In experiments on unstrained BaTiO3 (Pm-3m), the band gap is 3.41 eV (thermal gap from high-temperature equilibrium conductivity (above 600 C), conductivity minimum vs PO2). Calculations on cubic barium metatitanate (space group Pm-3m, cubic) (+1.5% (001) biaxial strain) with HSE06 yield a theoretical minimum direct band gap of 3.153 eV. In experiments on SiC (P3m1), the volume is 10.33 Å³/atom (diffraction). With MEAM (force field), we obtain for 33R-carborundum (space group R3m, rhombohedral) a volume per atom of 10.4 Å3/atom. With PET-OMat-S (machine-learned potential), we obtain for δ-tungsten mononitride (space group P-6m2, hexagonal) a C44 of 87.29 GPa, a Hill-averaged Poisson ratio of 0.337, a vL (polycrystal) of 5.922 km s⁻¹, a shear sound speed (polycrystalline) of 2.938 km s⁻¹ and a Debye temperature from elastic constants of 450.2 K. Calculations on trigonal In8S3Se3Te2 (space group P3m1, trigonal) with PBE+D3(BJ) yield a lattice parameter a of 4.042 Å, a c-axis length of 32.95 Å, a mass per unit volume of 5.369 g cm⁻³ and a mean NN distance of 2.658 Å.